Formula, Symmetry, System, Theory, Remark, Result, experiment
InGa2AlO6, R3, -, PBE, -, energy of formation -1.97 eV per atom, -
Ba2TiSnO6, Fm-3m, -, SevenNet-l3i5 (machine-learned potential), -, volume 13.9 Å³ per atom, -
InGa2Al3N6, Cm, -, PBE, -, lattice constant a 11.88 Å; lattice constant b 3.223 Å; lattice constant c 7.670 Å; density 4.902 g/cm³; mean distance to the nearest neighbour 1.935 Å; β of the conventional cell 104.8 °, -
Cu2SiO4, I41/amd, -, LDA, -, density of states within about 0.4 eV of the Fermi level 0.594 states/eV per atom; largest spin moment on one atom 0.000 μB, -
ordered Sn0.25Si0.75O2, C2, -, HSE06, -, computed smallest direct gap 5.267 eV, -
ordered Sn0.1Si0.9, R3m, +2.25% shear strain between [11-20] and [0001], PET-MAD-S 1.6 (machine-learned potential), -, energy relative to the unstrained cell 1.544 meV/atom; shear stress 0.992 GPa, -
rocksalt niobium mononitride, -, at 3 GPa, PBEsol, -, lattice constant a 4.359 Å; density 8.576 g/cm³; mean distance to the nearest neighbour 2.179 Å; shortest distance from N to its first shell of neighbours 2.179 Å; longest distance from N to its first shell of neighbours 2.179 Å; change in volume -0.873 %, "NbN (NaCl type (B1), Fm-3m) at ambient pressure: a = 4.41 Å; NbN (cubic, Fm-3m) at ambient pressure: density 8360 kg/m³"
Li2La2Ti3O10, I4/mmm, -, HSE06, -, computed band gap 3.63 eV, band gap 3.64 eV (powder)
α-quartz germania, P3_221, -, PBEsol, -, computed smallest direct gap 3.232 eV, "band gap 6.6 eV (hexagonal, quartz type)"
ordered AlP0.5As0.5, F-43m, -, GFN1-xTB (tight binding), -, bulk modulus 69 GPa, -
silver plumbite, C2/c, -1.5% biaxial strain in the (001) plane, CHGNet 0.3.0 (machine-learned potential), -, volume 18.3 Å³ per atom, unstrained Ag2PbO2 (C2/c): volume 17.30 Å³/atom (diffraction)
YSc2Al2N5, R3m, -, PBEsol, -, volume 10.6 Å³ per atom, -
MgLa2S4, Fd-3m, at 1.5 GPa, PBEsol, -, volume 26.7 Å³ per atom, -
ordered Nb0.75Ta0.25N, Pm-3m, -, revPBE, doubtful, density of states within about 0.2 eV of the Fermi level 0.422 states/eV per atom, -
Zn2PH, P-6m2, -, LDA, -, volume 15.2 Å³ per atom, -
CsPb2Cl5, I4/mcm, at 3 GPa, r²SCAN0, -, computed band gap 5.65 eV, "CsPb2Cl5 (I4/mcm) at ambient pressure: optical gap 4.46 eV (powder, diffuse reflectance onset)"
rocksalt zirconium mononitride, -, -, optB88-vdW, -, volume 12.1 Å³ per atom, volume 11.99 Å³/atom (diffraction)
MgCd3Zn2O6, Cm, -, PBE, -, lattice constant a 18.37 Å; lattice constant b 3.442 Å; lattice constant c 5.448 Å; density 5.671 g/cm³; mean distance to the nearest neighbour 2.064 Å; β of the conventional cell 90.08 °, -
Sn3N4, I-43d, -, PBE+D3, doubtful: the gap is so narrow that the bands may be inverted, mean electron mass 0.13 electron masses, -
KBi2, Fd-3m, -, r2SCAN, doubtful: it includes the strain energy of another functional's geometry, energy of formation -0.32 eV per atom, -
B1 indium(III) nitride, -, -, WC, -, volume 12.8 Å³ per atom, InN (P63mc): volume 15.39 Å³/atom (diffraction)
Na2Mn2O3, P4_32_12, -, PBE+U, -, energy of formation -1.80 eV per atom, -
NaGaSeTe, P-6m2, -, LDA, -, volume 29.2 Å³ per atom, -
rocksalt lanthanum antimonide, -, +1% biaxial strain in the (001) plane, vdW-DF2, -, "energy relative to the unstrained cell 2.814 meV/atom; mean in-plane stress, positive in tension 1.092 GPa", -